crystal & space group & method & result & experiment \\
\hline
RbPuRuO6 & Imma & r²SCAN+U & site moments (Pu) 2.18 μB & - \\
orthorhombic Sc$_{4}$Sn & Imma, #74 & r2SCAN & site moments (Sn) -0.09 μB & - \\
orthorhombic Ba$_{2}$AlGe & Amm2, #38 & r2SCAN & site moments (Al) 0.10 μB & - \\
SnMoO4 & Cmmm & r2SCAN & site moments (Mo) 1.16 μB & - \\
trigonal K$_{3}$Sr(BO$_{3}$)$_{2}$ & P$\bar{3}$m1, #164 & r2SCAN & site moments (O) 0.11 μB & - \\
Ag6NpCl12 & R-3 & r²SCAN+U & site moments (Np) 2.89 μB & - \\
monoclinic CsPuGeTe$_{3}$ & P2$_{1}$/m, #11 & r²SCAN+rVV10 & site moments (Pu) 4.95 μB & - \\
Rh2CuBi & Fm-3m & r2SCAN & site moments (Rh) 0.08 μB & - \\
rhombohedral CaEuSe$_{2}$ & R$\bar{3}$m, #166 & r²SCAN+rVV10 & site moments (Eu) 6.83 μB; site moments (Se) -0.04 μB & - \\
orthorhombic CeTeSe & Immm, #71 & r²SCAN+rVV10 & site moments (Ce) 0.82 μB; site moments (Te) -0.03 μB; site moments (Se) -0.03 μB & - \\
Ag6SbF12 & R-3 & r2SCAN & site moments (Ag) 0.11 μB & - \\
triclinic CsHg$_{2}$MnI$_{8}$ & P$\bar{1}$, #2 & r²SCAN+U+rVV10 & site moments (Mn) 4.44 μB & - \\
trigonal BaMg$_{2}$CrH$_{8}$ & P$\bar{3}$m1, #164 & r2SCAN & site moments (Cr) 1.35 μB & - \\
orthorhombic CuInUTe$_{3}$ & Cmcm, #63 & r²SCAN+rVV10 & site moments (Cu) -0.05 μB; site moments (U) 2.21 μB & - \\
rhombohedral Cs$_{2}$LiNpI$_{6}$ & R$\bar{3}$m, #166 & r²SCAN+U & site moments (Np) 3.85 μB & - \\
triclinic C$_{24}$H$_{30}$N$_{8}$NiO$_{12}$ & P$\bar{1}$, #2 & r²SCAN+rVV10 & site moments (Ni) 1.40 μB & - \\
tetragonal CeAuO & P4/nmm, #129 & r2SCAN & site moments (Ce) 0.79 μB & - \\
triclinic C$_{16}$H$_{12}$Br$_{2}$CuN$_{8}$ & P$\bar{1}$, #2 & r²SCAN+rVV10 & site moments (Cu) 0.56 μB; site moments (Br) 0.10 μB & - \\
L21 Pd$_{2}$MnIn & - & r2SCAN & site moments (Pd) 0.11 μB; site moments (Mn) 4.22 μB & ordered moment 4.3 μB (powder, for Mn, neutron diffraction) \\
monoclinic Rb$_{3}$LiU$_{2}$S$_{6}$ & C2/m, #12 & r²SCAN+rVV10 & site moments (U) 1.94 μB & - \\
rhombohedral CaCu$_{3}$MnRu$_{3}$O$_{12}$ & R$\bar{3}$, #148 & r²SCAN+U & site moments (Cu) 0.44 μB; site moments (Mn) 3.61 μB; site moments (Ru) -1.07 μB & - \\
orthorhombic V$_{2}$MnSi$_{6}$ & C222, #21 & r2SCAN & site moments (Mn) 1.18 μB & - \\
monoclinic Na$_{2}$PbPuCl$_{8}$ & P2/m, #10 & r²SCAN+U & site moments (Pu) 3.89 μB & - \\
hexagonal SrLa$_{3}$Rh & P6$_{3}$/mmc, #194 & r2SCAN & site moments (Sr) 0.10 μB; site moments (La) 0.07 μB; site moments (Rh) 0.04 μB & - \\